{"formula": "tetragonal Ta4Pt", "sg": "I4/m", "xc": "DFT-PBEsol", "mean atomic volume [Å³ per atom]": 17.1}
{"formula": "orthorhombic NbInPb", "sg": "Cmcm", "xc": "DFT-HSE06", "mean atomic volume [Å³ per atom]": 21.7}
{"formula": "trigonal Ca3Cd2Cu2As4", "sg": "P-3m1", "case": "-2.25% (11-20) biaxial strain", "xc": "GAM", "mean atomic volume [Å³ per atom]": 22.5}
{"formula": "CuGaSe2", "sg": "P3m1", "experiment": "CuGaSe2 (I-42d): volume 21.76 Å³/atom (293 K, diffraction)", "xc": "DFT-PBEsol", "mean atomic volume [Å³ per atom]": 21.8}
{"formula": "tetragonal Y2ZnIn", "sg": "P4/mmm", "case": "+2.4% [001] uniaxial strain", "xc": "vdW-DF-cx", "mean atomic volume [Å³ per atom]": 23.9}
{"formula": "orthorhombic Au3In", "sg": "Pmmn", "case": "at p = 9 GPa", "experiment": "Au3In (Pmmn) at ambient pressure: volume 17.98 Å³/atom (diffraction)", "xc": "rMS-RPBEl", "mean atomic volume [Å³ per atom]": 17.1}
{"formula": "trigonal AlSiO3", "sg": "P-31m", "xc": "MS-B86bl", "mean atomic volume [Å³ per atom]": 11.0}
{"formula": "TiPd2", "sg": "I4/mmm", "xc": "WC", "mean atomic volume [Å³ per atom]": 15.0}
{"formula": "monoclinic Cd2MgCaSe4", "sg": "P2/m", "xc": "DFT-PBEsol", "mean atomic volume [Å³ per atom]": 22.6}
{"formula": "monoclinic wolframite-type CuWO4", "sg": "P2/c", "case": "+3% biaxial strain in the (010) plane", "experiment": "unstrained CuWO4 (P-1): volume 11.10 Å³/atom (diffraction)", "xc": "PET-OMat-S (machine-learned potential)", "remark": "not the ground state", "mean atomic volume [Å³ per atom]": 11.9}
{"formula": "orthorhombic Cs4Na2Li2TeSe3", "sg": "Fmm2", "case": "at p = 6 GPa", "xc": "B3LYP", "mean atomic volume [Å³ per atom]": 28.3}
{"formula": "HfPd2", "sg": "I4/mmm", "xc": "DFT-HSE06", "mean atomic volume [Å³ per atom]": 16.9}